First-principles data

- Y5N3F4 (space group I4/mmm): r2SCAN+D4 volume 13 Å3/atom
- Pa2BeB10 (space group Cmmm): DFT-r2SCAN volume 9 Å3/atom
- FeIn (space group P4/mmm): DFT-r2SCAN volume 17 Å3/atom
- Ti3TcO (space group P4/nmm): DFT-PBEsol volume 13 Å3/atom
- LiZn3 (space group P-3m1): DFT-r2SCAN volume 15 Å3/atom
- AlN (space group Fm-3m): r2SCANh volume 8 Å3/atom [observed: AlN (P63mc): volume = 10.43 Å³/atom (diffraction)]
- K4MgS3 (space group C2/m): DFT-HSE06 volume 29 Å3/atom
- Cu2Zn2SiS2Cl2 (space group I-4m2): DFT-HSE06 volume 21 Å3/atom
- spinel MnIn2O4: DFT-r2SCAN volume 13 Å3/atom
- Fe3Al4Si (space group P4/mmm): DFT-r2SCAN volume 12 Å3/atom
- CaGe2As2 (space group R-3m): DFT-r2SCAN volume 23 Å3/atom
- Cu4B4TeSe7 (space group P1): DFT-HSE06 volume 18 Å3/atom
- Cu2Ta4O11 (space group C2/c): r2SCAN+U volume 12 Å3/atom
- SmPd5Au4 (space group Cmmm): DFT-r2SCAN volume 17 Å3/atom
- InAlS2 (space group I-42d): DFT-r2SCAN volume 25 Å3/atom
- La3ThO5N (space group P-3m1): DFT-HSE06 volume 16 Å3/atom
- ScAlCO (space group P-3m1): r2SCAN+rVV10 volume 12 Å3/atom [observed: ScAlCO (R-3m): volume = 11.55 Å³/atom (293 K, diffraction)]
- YBi3O6 (space group Ia-3): DFT-HSE06 volume 16 Å3/atom
- CaSnSe2 (space group P4/mmm): DFT-HSE06 volume 27 Å3/atom
- WO2 (space group I4/m), no spin: DFT-HSE06 volume 12 Å3/atom [observed: WO2 (P21/c): volume = 11.09 Å³/atom (diffraction)]
- RbK4Ba (space group P-3m1): DFT-r2SCAN volume 78 Å3/atom
- Gd2Ir3Zn (space group R-3m): DFT-r2SCAN volume 18 Å3/atom
- Ag2HgSnS4 (space group I-42m): r2SCAN+rVV10 volume 24 Å3/atom
- Pa2TlC (space group R-3m): DFT-r2SCAN volume 21 Å3/atom